Sc2ReIn [Fm-3m] was studied in r2SCAN+rVV10, where its theoretical density equals 8.58 g/cc, its energy above the lowest-energy combination of other phases equals 192 meV/atom, its cohesive energy per atom equals 5.04 eV atom⁻¹ and its Fermi-level density of states equals 0.45 per eV per atom.
Within G0W0 with spin-orbit coupling, Cd2At2IO9(IO3) [P2_1] is found to have a calculated band gap of 4.03 eV.
B2 YbZn [Pm-3m] was studied in phonons alone in r2SCAN, at 300 K, where its mean free path of conduction electrons at 300 K with the r2SCAN meta-GGA equals 11.4 nm.
Within Boltzmann equation in PET-MAD (on a structure that the potential relaxed and DFT didn't), NaAgSc2O4 [P-3m1] (temperature: 300) is found to have a Λ50 at 300 K (phonon BTE, MLIP) of 20.7 nm.
HfZrN2 [R-3m] (wavelength: 633, thickness: 10) was studied in PBEsol, from the optical spectrum, where its ħω_p (Drude) equals 8.23 eV.
K2HfAs6O12 [R-3] was studied in r2SCAN, where its net magnetic moment μ equals 0.00 μ_B/atom.
hexagonal YAlO3 [P63/mmc] was studied in HSE06, where its calculated band gap equals 5.35 eV.
Within phonons alone in r2SCAN, at 300 K, LiSc4Ru2Al [P4/mmm] is found to have a mean free path of conduction electrons at 300 K with the r2SCAN meta-GGA of 7.7 nm.
Within r2SCAN+rVV10, PdBi [P63/mmc] is found to have a plasma frequency maximized over polarization directions of 7.37 eV and a largest minus smallest principal plasma frequency of 0.52 eV.
Within PBEsol, BaCN2 [R-3m] is found to have a theoretical density of 4.65 g/cc. As measured, BaCN2 (orthorhombic, Pn21a or Pnma) has a density of 3.11 g/cm³ (single crystal, X-ray density, X-ray diffraction).
Within an independent-particle absorption spectrum (r2SCAN+rVV10, shifted to G0W0's gap), K2SnGeH6 [Pm] (gap: G0W0, wavelength: 1550, thickness: 500) is found to have a calculated absorption onset offset E_onset − Eg of 0.16 eV, a polarization-dependent absorption edge shift of 0.14 eV, a linear absorption coefficient at a wavelength of 1550 nm of 0.00 per μm, a theoretical maximum solar cell efficiency for a film 500 nm thick of 0.0 %, a refractive index at 1550 nm of 1.94 and a 1550 nm birefringence of 0.070.
Within r2SCAN with independent particles and r2SCAN's gap, where absorption reaches 1 per μm, HgHfF6 [I4/m] (gap: own, wavelength: 589, thickness: 500) (remark: by direct transitions alone, 0.59 eV above the indirect gap) is found to have a photon energy at α = 1 × 10⁴ cm⁻¹ of 4.98 eV.
Ag2LaGaS4 [I222] (temperature: 200) was studied in Boltzmann equation in PET-MAD, on a structure that the potential relaxed and DFT didn't, where its Tr(κL)/3 at 200 K (BTE, ML interatomic potential) equals 0.75 W/m-K, its MLIP-BTE lattice thermal conductivity κL in the best-conducting direction at 200 K equals 0.95 W/m-K, its Boltzmann-transport lattice thermal conductivity κl along the poorest-conducting direction at 200 K from a machine-learned force field equals 0.62 W/m-K, its ratio of largest to smallest principal lattice thermal conductivity at 200 K from the phonon Boltzmann equation with a machine-learnt potential equals 1.52, its average lattice thermal conductivity without isotope scattering at 200 K from the Boltzmann transport equation with a machine-learned interatomic potential equals 0.76 W/m-K and its average phonon linewidth as a percentage of frequency at 200 K from a BTE calculation with a machine learning potential (MLP) equals 6.0 %.
Within PBEsol, MgAg4 [I4/m] (compare: elements) is found to have a volume V from the PBE functional revised for solids (PBEsol) of 16.91 A^3/atom and an E_f (PBEsol) of -0.142 eV atom⁻¹.
Within PBE, Ba2LaP2 [P-3m1] is found to have a net magnetic moment μ of 0.00 μ_B/atom.
Within scattering in proportion to the density of states in r2SCAN with spin-orbit coupling, LiPbTb3Te3 [Pm-3m] (temperature: 300, doping: 20) is found to have a thermopower at 300 K for electron doping of 10²⁰ cm⁻³ in the DOS scattering model of -30 μV K⁻¹ and a Seebeck coefficient α at 300 K for 10²⁰ cm⁻³ hole doping with relaxation time τ ∝ 1/DOS of -16 μV K⁻¹.
Within r2SCAN+rVV10 with independent particles and HSE06's gap, InGa2Se3 [Cm] is found to have a high-frequency dielectric constant ε∞ in the independent-particle approximation of 7.35, a polarization-dependent absorption edge shift of 1.23 eV, a theoretical maximum solar cell efficiency for a film 500 nm thick of 23.6 % and a linear absorption coefficient at a wavelength of 589 nm of 1.58 per μm.
SnO2 [C2/m] was studied in r2SCAN+rVV10 (remark: without LO-TO splitting), where its highest Γ-point phonon frequency equals 772 cm-1. Measurements on SnO2 (P42/mnm) find a highest zone-centre phonon of 781 cm⁻¹ (Raman).
Within r2SCAN, In3GaN4 [I-42m] is found to have a volume per atom of 14.4 A^3/atom.
RbNa2Nb3O9 [P6mm] was studied in r2SCAN+rVV10, where its net magnetic moment μ equals 0.00 μ_B/atom.
Within r2SCAN+rVV10, Tl2WO4 [P-3m1] is found to have a lowest optical phonon frequency at Γ of -77 cm-1 and a highest Γ-point phonon frequency including LO–TO splitting of 948 cm-1.
Hg2GeSe2S2 [P2_1] was studied in DD-r2SCANH with spin-orbit coupling, where its calculated band gap equals 1.66 eV.
Sc2(CN2)3 [C2/m] was studied in r2SCAN+D4, where its net magnetic moment μ equals 0.00 μ_B/atom.
Within r2SCAN+rVV10, Y6C3I7 [Cm] is found to have a volume per atom of 28.2 A^3/atom.